Computed values

Compound	Space group	System	experiment	Method	Remark	Result
In2AlAs3	Pm, monoclinic	-2.4% uniaxial strain parallel to [100]	-	r2SCAN	-	calculated minimum direct band gap 0.764 eV
LiInO2	R-3m	-	-	PBEsol	-	mean atomic volume 10.9 Å^3/atom
NiPt6Ga	P4/mmm	-	-	PBEsol	-	enthalpy of formation -0.23 eV per atom
Cu3Au-type FeAu3	-	-	-	PBEsol	not the ground state	mean atomic volume 16.0 Å^3/atom
antiperovskite Sc3InN	Pm-3m	-	-	LDA	-	density of states N(E) averaged over approximately EF ± 0.2 eV 0.463 states/eV per atom
SrLuCuS3	Cmcm, orthorhombic	(001) plane strained biaxially by +1.5%	-	PET-OMAD-S (machine-learned potential)	-	energy difference ΔE with respect to the unstrained lattice 3.744 meV/atom; mean in-plane stress σ∥ (positive = tensile) 1.925 GPa
zinc metastannate	R32, rhombohedral	(0001) plane strained biaxially by +1%	unstrained ZnSnO3 (R-3): band gap = 3.7 eV (powder, optical absorption)	HSE06@PBE	-	calculated minimum direct band gap 3.012 eV
TaNbFe4In2	R-3m, rhombohedral	(0001) plane strained biaxially by +2.4%	-	PET-OMAD-S (machine-learned potential)	-	mean atomic volume 14.3 Å^3/atom
Ti3Ni3Al2	Pm, monoclinic	-1% uniaxial strain parallel to [001]	-	PBEsol	-	mean atomic volume 13.2 Å^3/atom
Rh3Co3Al2	P-6m2, hexagonal	-	-	PBEsol	-	mean atomic volume 12.6 Å^3/atom
Hf3TiO8	P-43m	-	-	MACE-MPA-0+D3(BJ) (machine-learned potential)	-	enthalpy of formation -3.63 eV per atom
ferrous oxide	I-4m2, tetragonal	-	-	MS2	-	net magnetic moment μ 0.00 μB per atom
Al3As2Sb	Cm	-	-	LAK	doubtful: it includes the strain energy of another functional's geometry	enthalpy of formation -0.42 eV per atom
NbWO5	I4mm, tetragonal	-	-	SevenNet-l3i5 (machine-learned potential)	-	mean atomic volume 19.3 Å^3/atom
rutile (titania)	-	-	-	PET-MAD-S 1.6 (machine-learned potential)	-	lowest optical phonon frequency at Γ (imaginary shown as negative) -113.2 1/cm
KCr3O8	C2/m	-1% uniaxial strain along [001]	-	CHGNet 0.3.0 (machine-learned potential)	-	energy difference ΔE with respect to the unstrained lattice 0.111 meV/atom; tension-positive uniaxial stress -0.227 GPa
CoNiSi2	P4/mmm, tetragonal	-	-	PET-OMat-S (machine-learned potential)	-	mean atomic volume 10.9 Å^3/atom
CoNiPAs	Pmm2, orthorhombic	P = 16 GPa	-	SCAN	-	density of states N(E) averaged over approximately EF ± 0.2 eV 0.517 states/eV per atom
YSc	P-6m2, hexagonal	+1.5% uniaxial strain parallel to [0001]	-	PET-MAD-S 1.6 (machine-learned potential)	-	energy difference ΔE with respect to the unstrained lattice 1.486 meV/atom; tension-positive uniaxial stress 1.068 GPa
LaBiAl2O6	I-42m, tetragonal	P = 1.5 GPa	-	PBE	-	mean atomic volume 11.0 Å^3/atom
Hg7SeSTe5	Cm, monoclinic	(001) plane strained biaxially by -0.75%	-	PET-OMAD-S (machine-learned potential)	-	energy difference ΔE with respect to the unstrained lattice 0.719 meV/atom; mean in-plane stress σ∥ (positive = tensile) -0.490 GPa
Pd3CuSn2	Immm	-	-	PBEsol	doubtful: it relaxed to a cell whose proportions differ from the given one's by over 8%	enthalpy of formation -0.40 eV per atom
CrFe2Co2Ni7	P-4m2, tetragonal	-	-	MS2	-	net magnetic moment μ 1.23 μB per atom
Sr3Zr3In2N2	P-4m2	-	-	PBEsol	-	lattice parameter along the a axis 4.775 Å; c-axis lattice parameter 9.560 Å; D_calc 6.051 g cm⁻³; mean nearest-neighbor separation 2.520 Å; shortest In–neighbor distance in the first coordination shell 3.211 Å; longest In bond length in the first coordination shell 3.554 Å
AuAlAsI	R3m, rhombohedral	-	-	PBE	-	mean atomic volume 28.4 Å^3/atom
Hg2SSe	Cm, monoclinic	-	-	PBEsol	-	shortest Se–neighbor distance in the first coordination shell 2.640 Å; longest Se bond length in the first coordination shell 2.663 Å
Pb2TiVSe6	Pmm2	-	-	LDA	-	mean atomic volume 24.7 Å^3/atom
Ti2SnSiO8	Pmmm, orthorhombic	P = 16 GPa	-	vdW-DF-C09	-	conduction-band effective mass 0.86 m_e
L12 Pt3Ag	-	-	volume = 14.83 Å³/atom (diffraction)	PBEsol	-	mean atomic volume 15.3 Å^3/atom
InGa3Al2Sb6	P3m1, trigonal	-	-	PBEsol	-	enthalpy of formation -0.09 eV per atom
PtZnSeTe	P4/mmm, tetragonal	+1.2% uniaxial strain parallel to [110]	-	r2SCAN	-	average transverse strain -0.247 %
YAu2Tl	Fm-3m	-	-	r2SCAN	-	lattice parameter along the a axis 7.044 Å; D_calc 13.06 g cm⁻³; mean nearest-neighbor separation 3.050 Å; shortest Tl–neighbor distance in the first coordination shell 3.050 Å; longest Tl bond length in the first coordination shell 3.050 Å